| Formula | Space group | Method | Result | measured |
|---|---|---|---|---|
| Cs2PtTe2 | Immm | r2SCAN | theoretical Eg^dir 1.70 eV | - |
| cubic BiCl6NaRb2 | #225 | HSE06 | theoretical VBM–CBM gap 4.71 eV | - |
| orthorhombic CsRb2Se2Tl | #31 | HSE06 | theoretical VBM–CBM gap 2.15 eV | - |
| triclinic LiOH·2H2O | #1 | r2SCAN+rVV10 | E_compound − E_competing phases 30 meV per atom | - |
| hexagonal C2N3Ta4U | #186 | r2SCAN | formation energy from the elements -1.08 eV/atom | - |
| orthorhombic barium zinc oxysulfide | #63 | r2SCAN | theoretical VBM–CBM gap 2.69 eV | band gap 3.9 eV (powder, diffuse reflectance) |
| MoCoP | Pnma | r2SCAN | formation energy from the elements -0.56 eV/atom | - |
| hexagonal CoNi4Th | #187 | r2SCAN | D_calc 10.58 g/cm³; energy of cohesion 5.14 eV/atom; N(EF) 0.999 per eV per atom | - |
| monoclinic Cr3Mn2O8 | #12 | r2SCAN+U | mean atomic volume 10.6 Å^3/atom | - |
| trigonal Br4Si2Sn | #164 | r2SCAN+rVV10 | mean atomic volume 29.6 Å^3/atom | - |
| tetragonal ReScSn4 | #140 | r2SCAN | theoretical VBM–CBM gap 0.00 eV | - |
| orthorhombic Fe3NiP2 | #31 | PBE | mean atomic volume 11.0 Å^3/atom | - |